DFT results

Formula; Symmetry; Case; experiment; Method; Remark; Result
ordered Hf0.25Ti0.75Si; Pmmm, No. 47; biaxial ε_∥ = +4.5%, (001) plane; -; SevenNet-l3i5 (machine-learned potential); -; volume per atom 16.0 Å³/atom
In4PAsSb2; Cm, No. 8; (001) plane strained biaxially by +3%, remaining dimensions unchanged; -; PBEsol; -; "nearest-neighbor distance averaged over all atoms 2.693 Å; shortest bond length from In to its first coordination sphere 2.600 Å; longest In–neighbour distance in the first coordination sphere 2.900 Å"
MoTa4S8; P-3m1, No. 164; uniaxial [0001] strain of +2.25%; -; PBE+D3(BJ); -; volume per atom 17.6 Å³/atom
SnWC2; P3m1, No. 156; -; -; PET-OMat-S (machine-learned potential); without LO-TO splitting; highest optical phonon frequency at Γ 600 cm⁻¹
BiSbTe3; Cm; -; -; PBEsol+D3; doubtful: it includes the strain energy of another functional's geometry; ΔE relative to the P2/m configuration 0.527 meV per atom
HfZrMoN3; P3m1; -; -; r2SCAN; -; volume per atom 11.2 Å³/atom
Ag2CO3; P63/mmc, No. 194; -; -; PBE+D3(BJ); -; electron effective mass m* 0.50 mₑ
W3TaS8; Pmm2, No. 25; under an applied pressure of 8 GPa; -; LDA; -; calculated VBM–CBM gap 0.00 eV
BiSbI6; -; ultrathin sheet, +2% uniaxial strain along the shortest lattice vector; -; PBE; -; "nearest-neighbor distance averaged over all atoms 3.070 Å; geometric thickness (center to center of the outermost atoms) 3.609 Å; shortest bond length from I to its first coordination sphere 3.059 Å; longest I–neighbour distance in the first coordination sphere 3.125 Å; in-plane transverse strain -0.655 %"
Sn2GeSiO8; Cmm2; -; -; PBEsol; -; electron effective mass m* 0.23 mₑ
Sn2HfBa3O9; P4/mmm, No. 123; -; -; PBEsol; -; electron effective mass m* 0.25 mₑ
InTe; -; ultrathin sheet; -; PBE; -; CBM depth below vacuum 4.10 eV
MoCoZn2; P4/mmm; +2.25% shear strain between [001] and [110]; -; PBE; -; net magnetization 0.43 μB/atom
SrCu2O2; I41/amd; +1.6% biaxial strain in the (001) plane, other dimensions held; -; PBE; -; "softest optical mode frequency at q = 0 (negative if unstable) 52.77 cm⁻¹; mean clamped-ion dielectric constant 5.783; n_avg (long-wavelength limit, mean over directions) 2.405"
Sn2CGe; Cm, No. 8; -; -; PET-MAD-S 1.6 (machine-learned potential); -; "polycrystalline shear modulus in the Voigt-Reuss-Hill approximation 39.97 GPa; Young's modulus (Voigt–Reuss–Hill average) 101.6 GPa"
ordered InSe0.5S0.5; -; ultrathin sheet, +3% in-plane biaxial strain; -; HSE06@PBE; -; calculated minimum vertical band gap 2.069 eV
CuP2BiSe6; P-31c, No. 163; uniaxial [11-20] strain of -1.5%; unstrained CuP2BiSe6 (P-31c): volume 24.57 Å³/atom (293 K, diffraction); PBE+D3(BJ); -; volume per atom 23.7 Å³/atom
rhombohedral NaAsF6; R-3, No. 148; -; -; PBEsol; -; total (electronic + ionic) dielectric constant 3.8
6H-ZnS; -; biaxial ε_∥ = -1.6%, (0001) plane; -; Stillinger-Weber (force field); -; "energy relative to the unstrained structure 3.961 meV per atom; average in-plane normal stress (+ tensile, − compressive) -2.245 GPa"
Ge2SbAsTe5; P3m1, No. 156; biaxial ε_∥ = -0.75%, (0001) plane; -; rev-vdW-DF2; -; strain perpendicular to the (0001) plane 0.757 %
CsRbF2; P4/mmm; -; -; PET-MAD-S 1.6 (machine-learned potential); -; "polycrystalline shear modulus in the Voigt-Reuss-Hill approximation 12.48 GPa; Young's modulus (Voigt–Reuss–Hill average) 32.32 GPa; C11 42.81 GPa; C12 24.70 GPa; C13 11.57 GPa; C33 54.42 GPa"
In4Te2SeS; P3m1; -; -; PET-OMAD-S+D3(BJ) (machine-learned potential); -; "polycrystalline shear modulus in the Voigt-Reuss-Hill approximation 15.03 GPa; Young's modulus (Voigt–Reuss–Hill average) 39.24 GPa; C11 62.59 GPa; C12 25.93 GPa; C13 18.62 GPa; C33 52.80 GPa"
Ga5P2Bi3; Imm2; -4.5% biaxial strain in the (100) plane, other dimensions held; -; PET-OMAD-S (machine-learned potential); -; "energy relative to the unstrained structure 43.81 meV per atom; average in-plane normal stress (+ tensile, − compressive) -6.491 GPa"
wurtzite MgTe; -; biaxial ε_∥ = +0.75%, (0001) plane; unstrained MgTe (P63mc): volume 33.00 Å³/atom (diffraction); MACE-MPA-0+D3(BJ) (machine-learned potential); -; volume per atom 33.3 Å³/atom